- Pd<sub>2</sub>Cl<sub>5</sub>F<sub>3</sub> (Cm): LDA (remark: doubtful: the gap is so narrow that the bands may be crossed or inverted) calculated band gap 0.10 eV
- Ta2Nb4Mo3W3 (I4/mmm): PET-OMAD-S (machine-learned potential) shear modulus (Hill average) 58.47 GPa, Young's modulus (Hill average) 160.8 GPa, highest zone-centre vibration of the computed cell 239.6 cm⁻¹, energy of mixing from TaNb2Mo3 and TaNb2W3 in the P4/mmm structure 0.568 meV/atom, Poisson's ratio (Hill average) 0.375, longitudinal speed of sound in a polycrystal 4.696 km/s
- Ni<sub>4</sub>CaO<sub>8</sub> (R-3m), (0001) biaxial strain, ε = +1.5%: PBEsol volume 11.9 Å³/atom
- SrGeTe<sub>2</sub> (R-3m): TASK calculated smallest direct gap 2.325 eV
- Sn<sub>2</sub>Pb<sub>2</sub>Se<sub>2</sub>STe (Pmmm): r²SCAN+rVV10 formation energy -0.50 eV/atom
- NbSi<sub>2</sub> (Cmcm): HSE06 lowest optical phonon at the zone centre (negative if imaginary) 107.0 cm⁻¹
- IrFe<sub>5</sub> (Cmmm): v2-sregTM magnetic moment 2.32 μB/atom
- Hf<sub>4</sub>CN<sub>3</sub> (P4/mmm): MACE-MPA-0 (machine-learned potential) lowest optical phonon at the zone centre (negative if imaginary) 92.03 cm⁻¹
- Mg2Pb3S3Se2 (R-3m), -2% biaxial strain in the (10-10) plane: PBEsol calculated smallest direct gap 0.593 eV
- Na2PbCl6 (P-3m1): optB86b-vdW (remark: doubtful: it relaxed to a cell whose proportions differ from the given one's by over 8%) formation energy -1.25 eV/atom
- RbScO<sub>2</sub> (P6<sub>3</sub>/mmc): MS0 volume 16.8 Å³/atom [experiment: volume 14.63 Å³/atom (diffraction)]
- half-Heusler ZnLiAs (F-43m), +2% uniaxial deformation along [110], cell otherwise fixed: r²SCAN mean distance to the nearest neighbour 2.559 Å, shortest distance from Li to its first shell of neighbours 2.561 Å, longest distance from Li to its first shell of neighbours 2.588 Å